DFT results

beta-MgCl<sub>2</sub> (#164) by r2SCAN+D3(BJ) → effective mass of electrons 0.38 mₑ
orthorhombic Al<sub>4</sub>O<sub>5</sub> (#63) by PBE+D3(BJ) → calculated band gap 1.20 eV
rhombohedral BiKO<sub>2</sub> (#166) by PBE (remark: without LO-TO splitting) → highest Γ-point phonon frequency 385 cm-1
WMoO6 (P21/m), +2% biaxial strain in the (001) plane by rVV10 → calculated E<sub>g</sub>^dir 2.579 eV
tetragonal Al<sub>2</sub>TiLuO<sub>6</sub> (#123) by PBE → V/N 9.7 A^3/atom
tetragonal NiMnAl<sub>2</sub> (#123) by PBE → E<sub>form</sub> -0.48 eV atom⁻¹
rhombohedral GaTlTe<sub>2</sub> (#166) by LDA → density of states within about 0.2 eV of the Fermi energy 0.359 states/eV per atom
monoclinic Hf<sub>2</sub>BaO<sub>5</sub> (#12), +2.25% uniaxial strain along [010] by PBEsol → unit-cell edge length a 18.02 angstrom, unit-cell parameter b 4.171 angstrom, c-axis lattice parameter 9.657 angstrom, D<sub>calc</sub> 8.069 g cm⁻³, mean nearest-neighbour distance 2.091 angstrom, shortest Hf nearest-neighbour distance 1.918 angstrom
wurtzite BeTe by PBEsol (remark: without LO-TO splitting) → highest Γ-point phonon frequency 510 cm-1; vs measured: BeTe (F-43m): highest zone-centre phonon = 461 cm⁻¹ (film, Raman scattering)
rhombohedral VZrH<sub>4</sub> (#166) by MACE-MPA-0 (machine-learned potential) → elastic constant C<sub>44</sub> 43.16 GPa, ν (Hill average) 0.352, longitudinal wave speed c<sub>L</sub> in a polycrystal 6.358 km/s, v<sub>t</sub> (polycrystal) 3.037 km/s, Θ<sub>D</sub> (elastic) 510.0 K
Fe2PtPdNi8 (Pm), -4.5% uniaxial strain along [001] by LDA → net spin moment 0.93 μ_B/atom
orthorhombic ReMoS<sub>2</sub>Te<sub>2</sub> (#44) by r²SCAN → unit-cell edge length a 7.025 angstrom, unit-cell parameter b 7.349 angstrom, c-axis lattice parameter 10.31 angstrom, D<sub>calc</sub> 7.505 g cm⁻³, mean nearest-neighbour distance 2.494 angstrom, shortest Re nearest-neighbour distance 2.342 angstrom